According to PBE+D3(BJ), SnO (Pmn21) has a lowest optical phonon at the zone centre (negative if imaginary) of 95.76 cm⁻¹, a mean electronic relative permittivity of 7.473 and a long-wavelength refractive index (mean over directions) of 2.734. Experimentally, SnO (P4/nmm) has a refractive index of 2.78 (at 589 nm). At the PET-OMAD-S (machine-learned potential) level, trigonal Ga2CS (P3m1) (biaxial ε∥ = +3%, (0001) plane) shows a volume of 16.6 Å³/atom. According to MACE-MPA-0 (machine-learned potential), beta-Sn3N4 (P63/m) (+0.75% uniaxial strain along [11-20]) has an energy relative to the unstrained cell of 0.324 meV/atom and a uniaxial stress, positive in tension of 0.803 GPa. At the LDA level, AuSn (P63/mmc) (on the lattice of PtSn) shows a density of states within about 0.2 eV of the Fermi level of 0.307 states/eV per atom and a mean Fermi velocity of 11.62 10⁵ m/s. At the GFN1-xTB (tight binding) level, 18H-SiC (P3m1) (+1% biaxial strain in the (11-20) plane) shows a calculated smallest direct gap of 3.017 eV. As measured, unstrained SiC (3C, F-43m) has a smallest direct gap of 6.0 eV (298 K). At the PBEsol level, hexagonal Al3Ni2Y (P6/mmm) (biaxially strained by -4.5% in the (11-20) plane, cell otherwise fixed) shows an energy relative to the unstrained cell of 66.69 meV/atom and a mean in-plane stress, positive in tension of -16.87 GPa. According to Stillinger-Weber (force field), ZnS (P3m1) (-2.4% biaxial strain in the (0001) plane) has a volume of 19.4 Å³/atom. Experiment gives unstrained ZnS (P63mc) a volume of 19.81 Å³/atom (diffraction). According to r2SCAN, monoclinic GaInO3 (Cm) (-1% strain applied along the [010] axis) has a mean electron mass of 0.21 m_e. At the r2SCAN level, C40 VSi2 (P6_222) (biaxial ε∥ = +3%, (0001) plane) shows a density of states within about 0.2 eV of the Fermi level of 0.510 states/eV per atom. At the HSE06@PBE level, rhombohedral ordered Sn0.75Si0.25O2 (R-3) shows a calculated band gap of 2.96 eV. According to PW91, a two-dimensional structure of Ge2MoCrTe6 (uniaxial ΔL/L0 = +1% along the in-plane direction orthogonal to a shortest lattice vector) has a net moment of 0.60 μB/atom. At the PET-OMat-S (machine-learned potential) level, orthorhombic SnNiMn2 (Ama2) shows a shear modulus (Hill average) of 69.70 GPa and a Young's modulus (Hill average) of 155.0 GPa. According to rev-vdW-DF2, rhombohedral ordered Hf0.8Zr0.2N (R-3m) (external pressure of 9 GPa) has a density of states within about 0.2 eV of the Fermi level of 0.288 states/eV per atom. At the PBE level, orthorhombic VTa2Si6 (C222) (biaxial ε∥ = -3%, (001) plane) shows a lattice constant a of 4.575 Å, a lattice constant b of 8.027 Å, a lattice constant c of 6.613 Å, a density of 7.950 g/cm³, a mean distance to the nearest neighbour of 2.537 Å and a shortest distance from Si to its first shell of neighbours of 2.517 Å. According to HSE06, tetragonal TaRuBa2O6 (P4/mmm) (biaxial ε∥ = +3%, (001) plane) has a calculated band gap of 0.00 eV. According to HSE06@PBE, trigonal ordered In0.5Ga0.5S (P-3m1) (biaxial ε∥ = +0.75%, (0001) plane) has a calculated band gap of 1.63 eV. According to PBE, cubic AlMoCoTi (F-43m) (remark: doubtful) has a mean Fermi velocity of 2.448 10⁵ m/s. At the PET-OMat-S (machine-learned potential) level, TaTi4N5 (P-6m2) shows an elastic constant C44 of 128.1 GPa. At the r2SCAN+rVV10 level, antifluorite Mg2Ge (Fm-3m) shows a calculated smallest direct gap of 1.703 eV. Experiment gives it a smallest direct gap of 1.64 eV. At the PBEsol level, orthorhombic W3Ta2 (Fmmm) shows a longest distance from Ta to its first shell of neighbours of 2.779 Å. At the PBE level, bcc W shows a density of states within about 0.2 eV of the Fermi level of 0.448 states/eV per atom, a mean Fermi velocity of 7.874 10⁵ m/s, a shear modulus (Hill average) of 153.1 GPa, a Young's modulus (Hill average) of 393.6 GPa, an elastic constant C11 of 524.1 GPa and an elastic constant C12 of 197.5 GPa. In experiments on it, the shear modulus is 148 GPa (drawn), the Young's modulus is 400 GPa (wire), the C11 is 523 GPa (single crystal, 293 K) and the C12 is 198 GPa (bcc). At the PBEsol level, tetragonal Ga3PtSm (I-4m2) (remark: not the ground state) shows a density of 9.912 g/cm³, a mean distance to the nearest neighbour of 2.643 Å, a lattice constant a of 4.141 Å, a lattice constant c of 10.84 Å and a mean distance from the Sm site to its 16 nearest neighbours of 3.295 Å. According to RPBE, tetragonal CuO (P4_2/mmc) (external pressure of 8 GPa) has a density of states within about 0.2 eV of the Fermi level of 0.570 states/eV per atom and a mean Fermi velocity of 2.894 10⁵ m/s. At the PBE level, cubic Cs2SiF6 (Fm-3m) shows a lowest optical phonon at the zone centre (negative if imaginary) of 58.02 cm⁻¹.